Simulation summary

At the GGA-PBE level, the neutral Hf vacancy (VHf) (8-fold site) in tetragonal TiHf3O8 (space group I-42m) (24-atom simulation cell, with respect to the elemental phases) shows a defect formation energy of 15.99 eV. According to GGA-PBE, monoclinic AlGaSb2 (space group Cm) has a formation energy per atom of -0.16 eV atom⁻¹. According to r²SCAN, Ti2IrPdSi4 (space group Pm) has a DOS near EF (about ±0.4 eV) of 0.414 states/eV per atom. According to RPBE, a sheet of InCr3O4Cl4 has a calculated bandgap of 0.82 eV. According to GGA-PBE, a (110) slab of B11 CuTi (8.8 Å thick) has an E_vac − EF of 4.32 eV. At the r²SCAN level, ferroelectric TaLiO3 (space group R3c) shows an average volume per atom of 10.5 Å³/atom. Measurements on TaLiO3 (R3c) find a volume of 10.57 Å³/atom (293 K, diffraction). According to GGA-PBEsol, an As substitutional on P (AsP) in zinc-blende AlP (substituted fraction x = 1/16) has a unit-cell edge length a of 5.484 angstrom, a doped-site bond distance d_avg, averaged over the 4 nearest neighbours of 2.437 angstrom and a volume change per atom of 0.695 %. According to LDA, a neutral S antisite on the Sn site (SSn) in monoclinic SnHfS2Se2 (space group P2/m) (24-atom simulation cell, with respect to the elemental phases) (remark: doubtful: it includes the strain energy of another functional's geometry) has a defect formation energy of 1.84 eV. At the PET-OMat-S (machine-learned potential) level, cubic Nb4CN3 (space group Pm-3m) shows a formation energy per atom of -0.82 eV atom⁻¹. According to PET-OMat-S (machine-learned potential), a Cu substitutional on Pt (CuPt) in cubic AlPt2Mg3 (space group Fd-3m) (substituted fraction x = 1/8) has a substitution energy E_sub of 1.85 eV. At the GGA-PBE level, a (010) slab of monoclinic Ga6PAs5 (space group Cm) (12.1 Å thick) shows an E_vac − E_VBM of 4.94 eV. At the LDA level, N substituting for Ge in Si4GeC3 (space group P-43m) (1 in 4) (remark: doubtful: it includes the strain energy of another functional's geometry) shows a substitution energy E_sub of -5.22 eV. According to optB88-vdW, the neutral Pt vacancy (VPt) in a sheet of PtSe2 (Pt-rich limit, 36-atom supercell) (remark: doubtful: it includes the strain energy of another functional's geometry) has a defect formation energy of 3.04 eV. At the GGA-PBEsol level, the (010) surface of IrPtGe2 (space group Pmc21) (18.8 Å film) shows a DOS near EF (about ±0.2 eV) of 0.200 states/eV per atom. At the PET-MAD-S 1.6 (machine-learned potential) level, orthorhombic NbTaCN (space group Imm2) (remark: without LO-TO splitting) shows a maximum zone-center phonon frequency (no LO-TO splitting) of 675 1/cm. According to rVV10, a free-standing 2D crystal of hexagonal BN (space group P-6m2) (2 ML) has a cleavage energy Ecl of 0.46 J/m². At the r2SCAN+D3(BJ) level, an As substitutional on S (AsS) (site 2 of 3) in trigonal Ga4SeS3 (space group P3m1) (substituted fraction x = 1/12) (remark: doubtful: the moment doesn't fit the electron count, so bands are partly filled on this k-mesh) shows a M_tot per cell of 0.889 μ_B and a largest local magnetic moment (spin contribution) of 0.133 μ_B. According to WC, a (110) slab of chalcopyrite AlCuTe2 (8.5 Å thick) has an EA of 3.89 eV. According to GGA-PBE, orthorhombic RuCoNbTi (space group Imma) has a DOS near EF (about ±0.4 eV) of 0.819 states/eV per atom, a spin polarization near the Fermi level of 18.87 % and a largest local magnetic moment (spin contribution) of 1.329 μ_B. According to GGA-PBEsol, a (100) slab of alpha-cristobalite SiO2 (10.1 Å thick) has a calculated bandgap of 2.29 eV. As measured, SiO2 (P3221) has an optical gap of 8.5 eV (the onset of absorption, not the exciton's peak, at 80 K, by optical absorption, on a single crystal). At the HSE06@PBE level, a free-standing 2D crystal of rhombohedral SnZnBr6 (space group R3) (2 ML) shows an E_vac − E_VBM of 7.93 eV. According to GGA-PBE, monoclinic BaPbSr2HF7 (space group Pm) has an electron effective mass m* of 0.95 m0. At the GGA-PBE level, GaIn2H9 (space group P-3m1) shows a calculated density of 3.247 g/cc, a unit-cell edge length a of 5.293 angstrom, a length of lattice vector c of 6.502 angstrom and a mean separation ⟨d⟩ between indium and its 6 closest neighbors of 1.919 angstrom. At the PET-OMat-S (machine-learned potential) level, monoclinic V2MgO6 (space group C2/m) shows an average volume per atom of 13.9 Å³/atom. Experiment gives it a volume of 11.28 Å³/atom (diffraction). According to PBE+D3(BJ), trigonal Sn3ZrSe8 (space group P-3m1) has a unit-cell edge length a of 7.637 angstrom and a length of lattice vector c of 5.997 angstrom. At the LDA level, a (11-20) slab of NiAs-type FeTe (4.0 Å thick) shows a DOS near EF (about ±0.4 eV) of 1.517 states/eV per atom, a spin polarization near the Fermi level of -42.53 % and a largest local magnetic moment (spin contribution) of 1.254 μ_B. According to PBE+D3(BJ), a (110) slab of orthorhombic Sn2S3Se (space group Imm2) (5.2 Å thick) has a calculated bandgap of 1.10 eV. At the PBE+D3(BJ) level, a neutral S antisite on the Mo site (SMo) (site 4 of 4) in monoclinic Mo4S6TeSe (space group Cm) (24-atom simulation cell, with respect to the elemental phases) shows a defect formation energy of 4.91 eV. According to CHGNet 0.3.0 (machine-learned potential), orthorhombic SnPb4SeTe4 (space group Imm2) has an average volume per atom of 33.9 Å³/atom. According to HSE06@PBE, a (010) slab of monoclinic Al2GaAs2P (space group Cm) (10.0 Å thick) has a calculated bandgap of 1.58 eV. At the SCAN level, a sheet of Bi2Te2Se (space group R-3m) (1 layer) shows an E_vac − E_VBM of 5.50 eV. According to r²SCAN, Al4As3P (space group P-43m) has a formation energy per atom of -0.66 eV atom⁻¹.